Formula, Space group, Case, Method, Remark, Result, experiment
MgCd3Te4, "P-43m, #215", -, r2SCAN+rVV10, -, magnetic moment 0.0 μ_B/atom, -
LiMgHf2Ge2, "P-4m2, #115", -, PBE, -, ΔHf -0.5 eV/atom, -
Dy3Ag4Ge4, "Immm, #71", -, r2SCAN, -, ΔHf -0.6 eV/atom, -
"AlAs grown in a hydrogen ambient (10^−1 bar, 500 °C, anion share 0.6) with Zn at a doping level of 10^19.35 cm⁻³ and given a post-growth anneal at 400 °C", -, -, VASP (PBEsol with hybrid band edges), -, log₁₀ of the hole density in cm⁻³ 16.39; compensating charge density (log10 of the value in cm⁻³) 18.89; supersaturation of the dopant 0.176 eV, -
BeAl2O4, Pnma, -, GW (G₀W₀@r2SCAN), -, theoretical energy gap 10.0 eV, "band gap 9.0 eV (single crystal, 300 K, estimate from VUV reflection and luminescence excitation spectra)"
Rb2O, "P-3m1, #164", -, HSE06+D3, -, ΔHf -1.0 eV/atom, "Rb2O (antifluorite, Fm-3m): formation enthalpy -330 kJ/mol (298 K)"
"GaP, doped with 10^16.97 cm⁻³ Zn, grown at 800 °C with anion share 0.75 and 10^−1 bar of hydrogen, annealed at 475 °C", -, -, VASP (PBEsol with hybrid band edges), -, log₁₀ of the hole density in cm⁻³ 16.94; EA − EV 0.0451 eV; compensating charge density (log10 of the value in cm⁻³) 14.98; supersaturation of the dopant -0.798 eV, -
CdCl2, R-3m, -, r2SCAN+D4, -, "DOS effective mass of electrons mde 0.39 m_e; minimum energy separation to the next conduction band for states near the CBM 2.55 eV; electron effective mass in the lightest direction 0.38 m_e; m*e along the heaviest axis 0.45 m_e; energy separation to the next conduction band at the CBM 2.64 eV; m*_DOS,h 11.97 m_e", -
GaZrSbO6, P312, -, HSE06, -, theoretical Eg^dir 5.33 eV, -
Σ5(310) W GB with two segregated C atoms, -, -, VASP (PBEsol), -, boundary energy σGB -0.799 J/m2; grain-boundary embrittlement energy E_emb 0.240 eV per solute; grain boundary expansion 0.414 Å, -
"NV⁻ in strained 3C-SiC (back-site C, ε = (−2, −2, 0)%)", -, -, r2SCAN hyperfine tensor, -, anisotropic component b of the hyperfine interaction with ¹³C at C1 31.7 MHz, -
delafossite AgAlO2, R-3m, -, r2SCAN+rVV10, -, magnetic moment 0.0 μ_B/atom, -
ThTiF8, Amm2, -, HSE06, -, theoretical Eg^dir 5.44 eV, -
PbZrSi2O8, "I-4, #82", -, HSE06, -, theoretical energy gap 3.0 eV, -
GaSb co-doped with 10^20.7 cm⁻³ Zn and 10^19.7 cm⁻³ Te and grown at 700 °C with an anion share of 0.78, -, -, HSE (33% exact exchange) with Kumagai-Oba correction, -, EA − EV 0.0106 eV, -
Ta7Mo2Pb, "P4/nmm, #129", -, r2SCAN+rVV10, -, magnetic moment 0.0 μ_B/atom, -
"ZnTe, doped with 10^17 cm⁻³ P and 10^17.5 cm⁻³ S, grown at 900 °C with anion share 0.2", -, -, our DFT code (r2SCAN), "in holes, at the solubility limit", common logarithm of the doping limit per cubic centimetre 20.35, -
RaNiPdSi2, "Pbcm, #57", "(001) surface, non-spin-polarized", r2SCAN+rVV10, -, vacuum work function 1.7 eV, -
Li3AgTe2, "I-42d, #122", -, r2SCAN, -, density 4.55 g/cc; energy relative to competing phases 5 meV per atom; energy of cohesion 2.94 eV/atom, -
"zinc-doped CuI with a dopant concentration of 10^15 cm⁻³, grown at 200 °C and anion share 0.8", -, -, VASP (PBEsol with hybrid band edges), -, log₁₀ of the hole density in cm⁻³ 18.71; EA − EV 0.150 eV, -
Pt4PbP6, "R-3, #148", -, "a learned potential, on a structure that the potential relaxed and DFT didn't", -, "V_MLIP (MLIP-relaxed geometry, not DFT-relaxed) 16.86 Å3/atom; formation energy from a machine-learning potential on its own relaxed structure without DFT relaxation -0.604 eV/atom; MLP-predicted formation energy with respect to competing phases for a structure relaxed by the MLP only, without DFT 54 meV per atom", -
Gd2BiO4Cl, "P4mm, #99", -, BEEF-vdW, -, density 7.17 g/cc, -
CuMgF4, "Cmmm, #65", -, "a learned potential, on slabs that it relaxed and DFT didn't", -, "⟨γ⟩_Wulff (MLIP-relaxed slabs, not DFT-relaxed) 0.51 J/m2; surface area share of the dominant form in the equilibrium morphology (slabs relaxed by ML potential, not DFT) 50 %; flatness of the equilibrium crystal shape from slabs relaxed with a machine-learning potential rather than DFT 1.02; elongation of the equilibrium crystal shape from slabs relaxed with a machine-learned potential rather than DFT 1.21; sphericity of the equilibrium crystal shape from slabs relaxed with a machine-learning potential rather than DFT 0.92", -
SnS2Cl2, "P21/c, #14", -, HSE06+D3, -, cell volume per atom 23 Å3/atom, -
NbPtAu, "I4mm, #107", -, r2SCAN, -, magnetic moment 0.0 μ_B/atom, -
chalcopyrite CuAlSe2, -, "(110) surface, against: water", "band alignment (HSE06, as a correction to r2SCAN+rVV10)", -, HER driving force of conduction-band electrons at pH 7 from HSE06 0.54 eV; OER driving force of photogenerated holes at pH 7 from HSE06 0.72 eV; minimum HSE06 band-edge margin of the lowest-energy surface for straddling the water redox potentials at neutral pH 0.54 eV, -
HfGa2, "I41/amd, #141", (001) surface, r2SCAN, -, specific surface energy 1.4 J/m2, -
LaRhGe, "Pmmn, #59", (001) surface, r2SCAN+rVV10, -, specific surface energy 0.7 J/m2, -
NdThP3Se, P2/m, (001) surface, r2SCAN, -, specific surface energy 0.4 J/m2, -
La2C2Te, Cmcm, -, r2SCAN+rVV10, -, ΔHf -1.0 eV/atom, -
"GeSi:Ga (39% Si, N_Ga = 10^19.9 cm⁻³, T_growth = 900 °C)", -, -, "HSE (25% exact exchange in Si, 33% in Ge) defect energies in mass action", -, log₁₀ of the hole density in cm⁻³ 19.90; solid solubility as log10(atoms/cm³) 20.42; supersaturation of the dopant -0.286 eV, -
Au3I2Br, "Cmme, #67", -, HSE06, -, theoretical Eg^dir 2.23 eV, -